Calculations on LiSb3O7 in Pc with r²SCAN+rVV10, at 0 K, by one route yield a P<sub>s</sub> of 15.6 μC/cm2.

Calculations on KCdZn3P3 in R3m with r²SCAN yield a calculated band gap of 0.19 eV.

Calculations on Ruddlesden-Popper Ba2PbO4 in I4/mmm with a calculation of effective masses (r²SCAN on HSE06's structure, without spin-orbit coupling) yield an average hole effective mass (r2SCAN) of 1.96 mₑ, an electron density-of-states effective mass of 0.47 mₑ, a minimum directional electron effective mass of 0.44 mₑ, an electron effective mass in the heaviest direction of 0.50 mₑ, a splitting between the lowest and next conduction bands at the conduction band minimum of 2.99 eV and a hole density-of-states effective mass of 6.96 mₑ.

Calculations on Au<sub>5</sub>Ag in P4/mmm, #123 with PBEsol with the coupling to phonons yield a linear specific heat coefficient of 4.62 mJ/(mol K²).

Measurements on TaSe2 (P63/mmc) find a density of 8.669 g/cm³ (2H). With r²SCAN, we obtain for 2H-TaSe<sub>2</sub> in P6<sub>3</sub>/mmc, #194 a volumetric mass density of 8.01 g cm⁻³ and a formation energy ΔE<sub>cp</sub> relative to the most competing phases of -83 meV per atom.

Calculations on NbTaBaO<sub>6</sub> in Pc, #7 with r²SCAN yield a net magnetization of 0.00 μB per atom.

Calculations on Li<sub>2</sub>SeO<sub>4</sub>·H<sub>2</sub>O in P2<sub>1</sub>, #4 with r²SCAN yield an optical dielectric constant of 2.35, a frequency of the lowest Γ-point optical mode of 75 cm⁻¹ and a maximum phonon frequency ω<sub>max</sub> at Γ (with NAC) of 3675 cm⁻¹.

With r²SCAN, we obtain for AlY<sub>3</sub>S<sub>6</sub> in R3, #146 a net magnetization of 0.00 μB per atom.

In the lab, Ti2ThO6 (brannerite (monoclinic), C2/m) shows a highest zone-centre phonon of 765 cm⁻¹ (ceramic, Raman spectroscopy). With r²SCAN, we obtain for Ti<sub>2</sub>ThO<sub>6</sub> in C2/c, #15 (remark: without LO-TO splitting) a maximum zone-center phonon frequency (no LO-TO splitting) of 733 cm⁻¹.

Calculations on LiScS<sub>2</sub>O<sub>8</sub> in R3, #146 with r²SCAN+rVV10 yield a formation energy per atom of -2.16 eV/atom.

Calculations on In<sub>5</sub>IrAc in P4/mmm, #123 with r²SCAN yield a volume of 25.4 Å³ per atom.

With r²SCAN+rVV10, we obtain for AgSrP in P6<sub>3</sub>/mmc, #194 an effective hole mass m<sub>h</sub>* along the direction of largest mass of 0.91 mₑ, an energy separation between the highest and second-highest valence bands at the VBM k-point of 0.00 eV, a smallest splitting between the lowest and next conduction bands near the conduction band minimum of 0.00 eV, a minimum splitting between the top two valence bands near the VBM of 0.00 eV, a larger of the average electron and hole effective masses of 0.55 mₑ and a contrast in directionality between electrons and holes of 1.4.

With GGA-PBEsol, we obtain for ZnCd in R-3m, #166 a volumetric mass density of 8.24 g cm⁻³ and a total density of states (TDOS) at E<sub>F</sub> of 0.31 per eV per atom.

Calculations on TlCl in Pm-3m, #221 with r²SCAN+rVV10 yield a frequency of the lowest-lying optical mode of 61 cm⁻¹ and a maximum phonon frequency ω<sub>max</sub> at Γ (with NAC) of 169 cm⁻¹.

Calculations on LiGeS in P-3m1, #164 with HSE yield a calculated smallest direct gap of 0.45 eV, a volumetric mass density of 3.06 g cm⁻³ and a formation energy ΔE<sub>cp</sub> relative to the most competing phases of 58 meV per atom.

Calculations on Ni<sub>2</sub>FeP<sub>2</sub> in C2/m, #12 with r²SCAN yield a volume of 12.2 Å³ per atom.

With r²SCAN, we obtain for CuIr<sub>4</sub>B<sub>2</sub> in C2/m, #12 a volume of 12.0 Å³ per atom.

With r²SCAN+rVV10, we obtain for CIPS (InCuP<sub>2</sub>S<sub>6</sub>) a formation energy per atom of -0.45 eV/atom.

With HSE, we obtain for KAu(SH)2 in C2 a calculated smallest direct gap of 4.24 eV and a calculated E<sub>g</sub> (with SOC) of 4.14 eV.

With r²SCAN, we obtain for TiO<sub>2</sub> in I4/mmm, #139 a net magnetization of 0.00 μB per atom.

With r²SCAN, we obtain for AlZnSr in Pnma, #62 a bandwidth of hyperbolic dispersion of 0.00 eV, a C* of 10, a lightness index L* of 83, a colour coordinate a* of -4, a CIELAB yellow-blue coordinate b* of 9 and a smallest eigenvalue of the plasma frequency tensor of 2.83 eV.

Calculations on Al<sub>2</sub>AcLaO<sub>6</sub> in P4/mmm, #123 with r²SCAN yield a volumetric mass density of 7.65 g cm⁻³, a formation energy ΔE<sub>cp</sub> relative to the most competing phases of 3 meV per atom and a cohesive energy of the solid of 6.77 eV/atom.

With r²SCAN, we obtain for Co<sub>2</sub>TcNb<sub>3</sub> in Fmm2, #42 a volume of 14.7 Å³ per atom.

Calculations on Nb2Pd3S8 in Pbam with r²SCAN yield a formation energy per atom of -0.82 eV/atom.

Calculations on K2MgPb6 in P-3m1 with r²SCAN yield a volumetric mass density of 7.47 g cm⁻³, a formation energy ΔE<sub>cp</sub> relative to the most competing phases of 18 meV per atom, a cohesive energy of the solid of 2.47 eV/atom and a total density of states (TDOS) at E<sub>F</sub> of 0.38 per eV per atom.

With DFT-LDA, we obtain for SrRhSb in P-6m2 a formation energy per atom of -0.68 eV/atom.

Experiment gives MnF2 (P42/mnm) a formation enthalpy of -189 kcal/mol (298 K). Calculations on MnF<sub>2</sub> in Fm-3m, #225 with r²SCAN yield a formation energy per atom of -2.86 eV/atom.

Calculations on AgRhC<sub>2</sub>O<sub>6</sub> in R-3c, #167 with r²SCAN+D4 yield a net magnetization of 0.00 μB per atom.

Calculations on PrRu2B2 in Fddd with r²SCAN yield a volume of 14.9 Å³ per atom.

With r²SCAN+rVV10, we obtain for ZnSiSbAs in I212121 a volumetric mass density of 5.00 g cm⁻³ and a cohesive energy of the solid of 3.19 eV/atom.

Calculations on In<sub>3</sub>CdBa in I-4m2, #119 with r²SCAN yield a volumetric mass density of 6.70 g cm⁻³, a formation energy ΔE<sub>cp</sub> relative to the most competing phases of -6 meV per atom, a cohesive energy of the solid of 2.55 eV/atom and a total density of states (TDOS) at E<sub>F</sub> of 0.31 per eV per atom.

With r²SCAN, of the electrons alone, at long wavelengths, we obtain for Rb3TbF6 in I4/m a refractive index (RI) of 1.416 and a Δn of 0.012.